formula, space group, case, functional, remark, calculated band gap [eV], experiment
AlSbO2, C2/m, -, HISS, -, 0.00, -
Y2Se3, R-3c, on the lattice of La2Se3, B3PW91, -, 3.29, -
Al6C3TeS2, C2, -, PBE0, doubtful, 1.28, -
La6N2O2Se3S, Cm, -, r2SCAN, -, 2.29, -
Pb4Sn2SeTe5, P3m1, -, PBEsol, -, 0.29, -
Hg3Zn3S5Se, P3m1, constrained to the Cd3Zn3S5Se lattice, HSE06, -, 1.37, -
In10PN, P2/m, constrained to the Y10PN lattice, AM05, -, 0.00, -
Ca2La4CoNi3, Cm, under biaxial strain of +2% in the (001) plane, HSE06, -, 0.00, -
Hf3SnO8, P-43m, -, HSE06, -, 5.76, -
Y2Zn, I4/mcm, -, optB86b-vdW, -, 0.00, -
ScRh3B2, P6/mmm, [0001]–[1-100] shear strain: +3%, MS-PBEl, -, 0.00, -
Mn3Ir, Pm-3m, -, MN12-SX, -, 0.00, "band gap = 0 eV (L12 (AuCu3 type), metallic, no gap)"
LiTiRhPb, F-43m, -, HSE06, -, 1.44, -
ordered Sn0.25Si0.75O2, C2/m, -, HLE17, -, 3.78, -
WRu2Ir, Ama2, -, r2SCAN+SOC, -, 0.00, -
Li2Ta2SeS3, P3m1, -, HSE06, -, 1.12, -
LiMgAuSe2, Pccm, -, HSE06, -, 2.80, -
chalcopyrite CuGaSe2, -, +1.6% uniaxial deformation along [100], LDA, doubtful: the gap is so narrow that the bands may be crossed or inverted, 0.06, unstrained CuGaSe2 (I-42d): band gap = 1.68 eV (bulk)
Ga2Te5, I4/m, -, HSE06, -, 1.63, "Ga2Te5 (I4/m): smallest direct gap = 1.36 eV (film, optical absorption corrected for scattering)"
Sc2InGaN4, P3m1, +0.8% uniaxial deformation along [0001], DD-r2SCANH, -, 2.63, -
Bi6WO12, R-3, [1-100]–[11-20] shear strain: +3%, B1WC, -, 3.39, -
Ga2NP, Pmc2_1, -, r2SCAN, -, 0.55, -
LaSn2Ge2, P-3m1, constrained to the LaGa2Ge2 lattice, r2SCAN+SOC, -, 0.00, -
AgAuSn4Bi6, P1, -, HSE06, -, 0.00, -
Sc2AuAg, P4/mmm, -, r2SCAN, -, 0.00, -
MgLa2SnO6, R-3, "+2.4% [0001] uniaxial strain, lateral dimensions fixed", HISS, -, 7.08, -
AlPO4, Cmmm, -, HSE06, -, 5.29, AlPO4 (phase not stated): optical gap = 8.1 eV
Mg3PtZn3Ge2, P-62m, -, HISS, -, 0.00, -
B2NP, P-4m2, -, GW (G0W0@PBE), -, 1.26, -
NbAuAl, P-6m2, -, HSE06, -, 0.00, -
MgSc2Se4, I-42m, on the lattice of MgAl2Se4, GAM, -, 2.05, "unstrained MgSc2Se4 (Fd-3m): band gap = 2.3 eV (powder, optical absorption)"
SrRu2O6, P-31m, +1.6% biaxial strain in the (10-10) plane, rVV10, -, 0.00, "unstrained SrRu2O6 (P-31m): band gap = 0.4 eV (single crystal, 10 K, Ru L3 RIXS)"